Task: estimate the r²SCAN+rVV10 result for an iron atom occupying a zinc lattice site (Fe_Zn) in MgCdZnSe₃ in Imm2 (1 out of 5).
Answer: net spin magnetisation per cell 4 Bohr magnetons and highest spin moment of any atom 3.473 Bohr magnetons

Task: estimate the HSE06 result for a (110) slab of HfTiPdCu in P4mm (slab thickness = 6.8 Å).
Answer: near-Fermi-level density of states (DOS, window half-width ≈ 0.2 eV) 0.487 states/eV per atom

Task: estimate the r²SCAN+SOC result for Al substituting for Ga (next to 4 Co and 4 Fe) in FeCo3Ga4 in P4/mmm (25% Al) (remark: doubtful).
Answer: maximum absolute local orbital moment 0.069 Bohr magnetons

Q: What does r2SCAN give for a (110) slab of B2 LiTl (slab thickness = 16.9 Å)?
A: The average nearest-neighbor distance is 2.956 Å, the separation of the film's two opposite outermost atomic planes is 14.81 Å and the shortest interatomic distance d_min is 2.914 Å.

Task: estimate the DSH result for alpha-trisilicon tetranitride.
Answer: calculated largest energy gap near the Fermi level 7.297 eV and calculated gap between the highest occupied and lowest unoccupied levels 7.297 eV
In experiments on it, the optical gap is 5.6 eV (powder, diffuse reflectance edge).

Q: What does PET-OMat-S (machine-learned potential) give for Al3Sc6InGa2N12 in P-1?
A: The transverse elastic wave velocity in the polycrystal is 4.747 km/s and the elastic Debye temperature θ_D is 714.8 K.

Task: estimate the TM result for a neutral vacant strontium site (Va_Sr) in SrCaMnO₄ in I4mm (simulation box of 28 atoms) (remark: doubtful).
Answer: net spin magnetisation per cell 0.299 Bohr magnetons and highest spin moment of any atom 2.478 Bohr magnetons

Task: estimate the SCAN+rVV10 result for S substituting for Sb (site 3 of 3) in Ga7AsSb6 in Imm2 (1 in 12) (remark: doubtful: it includes the strain energy of another functional's geometry).
Answer: substitution energy E_sub -0.18 eV